At the r²SCAN level, Mg2BiNa3O6 in #12 shows a band gap pressure coefficient of 42.6 meV/GPa, a calculated ∂Eg/∂(ln V) of -4.20 eV, a calculated change in the smallest direct energy gap per unit volumetric strain of -3.85 eV and a bulk modulus of 98.5 GPa.
At the r2SCAN+U level, WNa2F7 in #15 shows a Curie–Weiss temperature of -0.57 K.
According to r²SCAN, cubic Laves phase Fe2Y has a magnetic moment of 1.23 Bohr magnetons per atom. When it is measured, the saturation moment per atom is 0.9667 μB (4.2 K, saturation magnetization).
At the r2SCAN+rVV10 level, Bi2Y in #62 shows an unscreened Drude plasma energy of 3.11 eV, a smallest principal Drude plasma energy ħω_p of 2.31 eV, a lowest plasmon energy of 13.68 eV, a solar-weighted absorptance of an optically thick sample of 43 %, a VLT (10 nm film) of 15 % and a spectral extent of optical hyperbolicity of 0.00 eV.
According to r²SCAN, Cu3Si in #139 has a Re εr at 633 nm wavelength of -13 and an imaginary part of the dielectric constant at a wavelength of 633 nm of 14.
According to r²SCAN, BaBi(BF4)F6 in Pnma has a calculated smallest same-k valence-to-conduction gap with SOC of 3.48 eV.
According to r²SCAN, Pd7AuGa2 in I4/mmm has an intraband plasma frequency of 5.12 eV, a root mean square (RMS) electron velocity on the Fermi surface of 6.61 ×10⁵ m/s, a product of electrical resistivity ρ and carrier mean free path λ of 14.0 ×10⁻¹⁶ Ω m², a minimum plasma frequency of 4.44 eV, a largest principal value of ωp of 5.42 eV and a resistivity–mean free path product along the best axis of 12.6 ×10⁻¹⁶ Ω m².
At the r²SCAN level, Ir6ZrY5 in #65 shows a modulus of rigidity of 39.8 GPa, a Young's modulus E of 109 GPa, a Poisson's ratio of 0.38, a theoretical density of 11.9 g/cc, a bulk modulus of 147 GPa and a universal anisotropy of 1.1.
According to r²SCAN, Mg2Sc3VS8 in R-3m has a hole effective mass in the ab plane of 7.7 mₑ and a c-axis hole effective mass of 5.2 mₑ.
According to r²SCAN, Ni4RbAs3 in #123 has a Ni quadrupolar coupling constant CQ (absolute value) of 6.42 MHz and a position of the highest-frequency peak in the nickel NQR spectrum of 3.21 MHz.
At the r2SCAN+rVV10 level, Cs2SeI2Br4 in #139 shows a hole effective mass in the ab plane of 9.9 mₑ and a c-axis hole effective mass of 0.036 mₑ.
According to r2SCAN+rVV10, AuRb5Cl4 in #139 has a modulus of rigidity of 8.0 GPa, a Young's modulus E of 20.7 GPa, a Poisson's ratio of 0.30, a theoretical density of 3.53 g/cc, a bulk modulus of 17.2 GPa and a universal anisotropy of 3.9.
According to r2SCAN+rVV10, ordered Ba0.5Sr0.5Sb in #189 has a calculated smallest same-k valence-to-conduction gap with SOC of 0.83 eV.
According to r²SCAN, PtAgCl2F4 in #12 has a Pt–F nearest-neighbor distance of 1.95 angstrom, a Pt–Cl nearest-neighbor distance of 2.29 angstrom and an Ag–F nearest-neighbor distance of 2.36 angstrom.
According to r²SCAN, Sc6Au5Sn in Immm has a CIELAB lightness of 68, a redness (a*) of 5, a b* of 1 and a C* (CIELAB color) of 5.
According to r2SCAN+rVV10, CsMgSbS3 in P21/m has a Sb quadrupolar coupling constant CQ (absolute value) of 286 MHz, a position of the highest-frequency peak in the antimony NQR spectrum of 85.7 MHz, a principal EFG component Vzz at the Mg site of 0.69 ×10²¹ V/m², an EFG asymmetry parameter η at the Mg site of 0.68, a Mg quadrupolar coupling constant CQ (absolute value) of 3.34 MHz and a position of the highest-frequency peak in the magnesium NQR spectrum of 0.933 MHz.
According to r²SCAN, SnZn2Na4Ge in #38 has a mean atomic volume of 24.7 Å3/atom.
According to r²SCAN, ScZrGe2 in Amm2 has a number of electrons in occupied 4p states per Ge atom of 3.0 and a barycentre of the filled part of the Ge 4p band referenced to the Fermi energy of -3.27 eV.
According to r2SCAN+U, Cs3CoN6O12 in #202 has a me* of 8.30 mₑ.
At the r²SCAN level, PuCoBaS3 in #63 shows a number of electrons in occupied 5p states per Ba atom of 6.0, a barycentre of the filled part of the Ba 5p band referenced to the Fermi energy of -13.78 eV, a number of electrons in occupied 3d states per Co atom of 7.7, a barycentre of the filled part of the Co 3d band referenced to the Fermi energy of -2.17 eV, a number of electrons in occupied 6d states per Pu atom of 2.3 and a number of electrons in occupied 5f states per Pu atom of 5.4.
According to r²SCAN, MoVTi3 in #12 has a (ρλ)_max (worst transport axis) of 21.2 ×10⁻¹⁶ Ω m².
According to r2SCAN+rVV10, Hg3GeO2F6 in #164 has an O quadrupolar coupling constant CQ (absolute value) of 6.64 MHz, a position of the highest-frequency peak in the oxygen NQR spectrum of 1.99 MHz, a principal EFG component Vzz at the F site of 13.9 ×10²¹ V/m² and an EFG asymmetry parameter η at the F site of 0.20.
According to r²SCAN, ZnAg5Ba6 in #65 has a small-sphere absorption in water over the 400–700 nm range of 23 μm²/μm³ and a small-sphere absorption in water over the 700–1350 nm range of 17 μm²/μm³.
At the r2SCAN+rVV10 level, PtTe2 in #164 shows an unscreened Drude plasma energy of 4.12 eV, a smallest principal Drude plasma energy ħω_p of 4.00 eV, a lowest plasmon energy of 19.28 eV, a plasmonic figure of merit −ε′/ε″ at 633 nm of 0.07, a solar-weighted absorptance of an optically thick sample of 38 % and a VLT (10 nm film) of 16 %. When it is measured, the plasma energy is 3.43 eV (in the basal plane, 10 K, Drude-Lorentz fit to infrared conductivity).
At the r²SCAN level, BaSr5Zn4 in P4/mmm shows a Sr–Zn nearest-neighbor distance of 3.34 angstrom and a shortest Ba–Ba distance of 3.94 angstrom.
At the r2SCAN+rVV10 level, Rb5H3Cl2 in C2/m shows an energy separation ΔE to the next valence band of 0.17 eV.
According to r2SCAN+rVV10, IrSrSb2 in #63 has a formation energy per atom of -0.70 eV atom⁻¹.
According to r²SCAN, Ni6CuB2 in Immm has an intraband plasma frequency of 3.00 eV, a root mean square (RMS) electron velocity on the Fermi surface of 2.57 ×10⁵ m/s, a product of electrical resistivity ρ and carrier mean free path λ of 15.0 ×10⁻¹⁶ Ω m², a minimum plasma frequency of 2.54 eV, a largest principal value of ωp of 3.49 eV and a resistivity–mean free path product along the best axis of 11.6 ×10⁻¹⁶ Ω m².
According to r²SCAN, SnMgSc6 in #123 has a principal EFG component Vzz at the Mg site of -0.48 ×10²¹ V/m², an EFG asymmetry parameter η at the Mg site of 0.00, a Mg quadrupolar coupling constant CQ (absolute value) of 2.32 MHz, a position of the highest-frequency peak in the magnesium NQR spectrum of 0.697 MHz, a principal EFG component Vzz at the Sn site of 0.80 ×10²¹ V/m² and an EFG asymmetry parameter η at the Sn site of 0.00.
According to r²SCAN, YRbFr2F6 in #225 has a me* of 0.43 mₑ.
At the HSE06 level, C20H40Cl2CoN8O6 in #2 shows a calculated band gap of 4.60 eV.
According to r²SCAN, Pd9VZr2 in #123 has a magnetic moment of 0.00 Bohr magnetons per atom.